| Compound | Symmetry | System | Theory | Result | observed |
|---|---|---|---|---|---|
| wurtzite ZnTe | P63mc | - | DFT (PBE) | C33 87.52 GPa; C44 18.48 GPa; Poisson's ratio νH in the Hill approximation 0.280; aggregate compressional wave velocity VP 3.647 km s⁻¹; speed of sound (shear waves, polycrystal) 2.014 km s⁻¹; θD from elastic constants 216.1 K | ZnTe (F-43m): Poisson's ratio = 0.3, longitudinal speed of sound = 3.8 km/s (298 K), Debye temperature = 225 K (from low-temperature elastic constants, on a single crystal) |
| Cd6SSe5 | R3 | - | DFT (PBEsol) | C33 83.94 GPa; C44 13.20 GPa; Poisson's ratio νH in the Hill approximation 0.369; aggregate compressional wave velocity VP 3.644 km s⁻¹; speed of sound (shear waves, polycrystal) 1.662 km s⁻¹; θD from elastic constants 184.7 K | - |
| LiRbS | P6₃/mmc, hexagonal | - | r2SCAN meta-GGA | C33 46.17 GPa; C44 18.27 GPa; Poisson's ratio νH in the Hill approximation 0.214; aggregate compressional wave velocity VP 4.431 km s⁻¹; speed of sound (shear waves, polycrystal) 2.674 km s⁻¹; θD from elastic constants 300.2 K | - |
| PdK₂C₂ | P3̄m1, trigonal | lattice parameters set to Rb₂PdC₂ values | DFT (PBEsol) | C33 251.3 GPa; C44 4.03 GPa; Poisson's ratio νH in the Hill approximation 0.284 | - |
| CdS | P63mc | on the lattice of CdSe | AM05 | C33 58.23 GPa; C44 16.84 GPa; Poisson's ratio νH in the Hill approximation 0.226; aggregate compressional wave velocity VP 3.603 km s⁻¹; speed of sound (shear waves, polycrystal) 2.143 km s⁻¹; θD from elastic constants 229.8 K | unstrained CdS (P63mc): longitudinal speed of sound = 4.5 km/s (300 K); unstrained CdS (hexagonal, P63mc): Poisson's ratio = 0.38 (293 K, polycrystal average from single-crystal data); unstrained CdS (wurtzite, P63mc): C33 = 94.8 GPa, C44 = 15 GPa (300 K), transverse speed of sound = 1.84 km/s, Debye temperature = 215 K (calorimetric, low-temperature limit) |
| GeO2 | R32 | - | DFT (PBE) | C33 142.8 GPa; C44 23.80 GPa; Poisson's ratio νH in the Hill approximation 0.356; aggregate compressional wave velocity VP 4.452 km s⁻¹; speed of sound (shear waves, polycrystal) 2.106 km s⁻¹; θD from elastic constants 262.5 K | GeO2 (amorphous): Poisson's ratio = 0.21, longitudinal speed of sound = 3510 m/s, or 3.51 km/s; GeO2 (rutile, P42/mnm): transverse speed of sound = 4.9 km/s (298 K), Debye temperature = 773.3 K (293 K, from elastic constants, Hill average of single-crystal elastic constants, ultrasonic pulse) |
| Mo₂ReNbS₈ | P6̄m2, hexagonal | - | rVV10 | C33 62.91 GPa; C44 12.34 GPa; Poisson's ratio νH in the Hill approximation 0.289 | - |
| GeSi2 | P3m1 | on the lattice of SnSi2 | DFT (PBEsol) | C33 107.2 GPa; C44 44.57 GPa; Poisson's ratio νH in the Hill approximation 0.043; aggregate compressional wave velocity VP 5.874 km s⁻¹; speed of sound (shear waves, polycrystal) 4.059 km s⁻¹; θD from elastic constants 452.5 K | - |
| 4H-Cu | - | - | DFT (PBE) | C33 244.1 GPa; C44 39.72 GPa | - |
| WNbSSe₃ | P3m1, trigonal | - | GFN1-xTB (tight binding) | C33 96.99 GPa; C44 2.28 GPa; Poisson's ratio νH in the Hill approximation 0.372 | - |
| Be₃MgO₄ | P3m1, trigonal | - | DFT (PBE) | C33 395.2 GPa; C44 48.58 GPa | - |
| NbW2MoS8 | P-6m2 | - | GFN1-xTB (tight binding) | C33 88.13 GPa; C44 7.19 GPa | - |
| MgGeN₂ | P3m1, trigonal | - | DFT (PBEsol) | C33 279.3 GPa; C44 54.96 GPa; Poisson's ratio νH in the Hill approximation 0.280; aggregate compressional wave velocity VP 7.357 km s⁻¹; speed of sound (shear waves, polycrystal) 4.067 km s⁻¹; θD from elastic constants 589.8 K | - |
| IrO2 | P42/mnm | - | r2SCAN+D3(BJ)-ATM | C33 676.1 GPa; C44 116.7 GPa | - |
| 1T-HfS₂ | - | - | PBE+D3(BJ) | C33 46.21 GPa; C44 12.78 GPa; Poisson's ratio νH in the Hill approximation 0.212 | - |
| TaW2MoS8 | P-6m2 | - | GFN1-xTB (tight binding) | C33 88.80 GPa; C44 7.89 GPa | - |